DFT results

1. RuCo in P4/nmm: PBEsol magnetic moment 0.60 μ_B/atom
2. NiCo7 in Pmm2, (001) plane strained biaxially by -1.5%: WC magnetic moment 1.46 μ_B/atom
3. NbW2VS8 in P3m1, (0001) plane strained biaxially by +1.5%: PBE+D3(BJ) magnetic moment 0.08 μ_B/atom
4. CdCoO2 in R-3m, lattice fixed to that of CoNiO2: LAK magnetic moment 0.75 μ_B/atom
5. CrYO3 in Pnma, under biaxial strain of +2% in the (100) plane, other dimensions fixed: PBEsol (remark: not the ground state) magnetic moment 0.60 μ_B/atom
6. calcite-type NiCO3, opposite spins on successive (0001) layers: WC magnetic moment 0.00 μ_B/atom
7. CoAl in Pm-3m, on the lattice of RhAl: LDA (remark: doubtful) magnetic moment 0.00 μ_B/atom
8. AlMn3C in Pm-3m: WC magnetic moment 1.16 μ_B/atom; vs observed: saturation moment per atom 0.75 μB (cubic perovskite)
9. MnVBi2 in P-3m1: PBE magnetic moment 1.35 μ_B/atom
10. VMoS3Se in P3m1: LDA magnetic moment 0.10 μ_B/atom
11. Co in Fd-3m: r²SCAN magnetic moment 1.85 μ_B/atom; vs observed: Co (hcp, P63/mmc): saturation moment per atom 1.715 μB (0 K)
12. In6Pd3Cu2Co in P2/m: r²SCAN magnetic moment 0.09 μ_B/atom
13. Ni3TeO6-type Mn2ScSbO6: PBE (remark: not the ground state) magnetic moment 1.00 μ_B/atom
14. Sn4Ir3Fe in R3, (0001) plane strained biaxially by +2.4%: r²SCAN (remark: not the ground state) magnetic moment 0.24 μ_B/atom
15. VWSeTe3 in P3m1, (0001) plane strained biaxially by +2.4%: LDA magnetic moment 0.13 μ_B/atom
16. VMnO2S2 in Pm, under an applied pressure of 12 GPa: r²SCAN magnetic moment 0.63 μ_B/atom
17. LiNbO3-type SnMnO3, under an applied pressure of 2.5 GPa: PBE magnetic moment 1.00 μ_B/atom
18. NiCoPd2 in P-6m2: SCAN magnetic moment 0.89 μ_B/atom
19. NiFeZnO4 in Imma: HSE06 magnetic moment 0.00 μ_B/atom
20. Sn4Fe7 in P-6m2: r²SCAN magnetic moment 1.57 μ_B/atom
21. CoMnOS in Cm: HSEsol magnetic moment 0.00 μ_B/atom
22. MnCdTe2 in Cm, ε_[100] = +3%, uniaxial: PBE magnetic moment 0.00 μ_B/atom
23. NiWO4 in P2/c, -3% biaxial strain in the (100) plane, other dimensions held: PBEsol magnetic moment 0.33 μ_B/atom
24. rutile VO2 in P4_2/mnm, ε_[001] = -2.4%, uniaxial: PBEsol magnetic moment 0.32 μ_B/atom
25. ScFeGe in P-62m, -0.5% biaxial strain in the (10-10) plane: PBE (remark: doubtful) magnetic moment 0.60 μ_B/atom
26. Cs2Sc2Co2O7 in C2/m: PBE+U magnetic moment 0.00 μ_B/atom
27. ZnCd2MnO4 in P3m1, lattice fixed to that of MgCd2ZnO4: PBEsol magnetic moment 0.60 μ_B/atom
28. VSnLa3O8 in Cmcm: r²SCAN magnetic moment 0.00 μ_B/atom
29. Sr2HgCrS4 in P4/mmm, +3% shear strain between [001] and [100]: PBE magnetic moment 0.00 μ_B/atom
30. L10 FeNi in P4/mmm, (001) plane strained biaxially by +1.2%: PBEsol magnetic moment 1.61 μ_B/atom; vs observed: unstrained FeNi (alloy, Fm-3m): saturation moment per atom 1.64 μB (magnetic induction)
31. Fe6GeSi in P4/mmm, (001) plane strained biaxially by -1%: PBE magnetic moment 1.57 μ_B/atom
32. Fe2Mn in Fmmm, (010) plane strained biaxially by -1.6%: PBE magnetic moment 1.71 μ_B/atom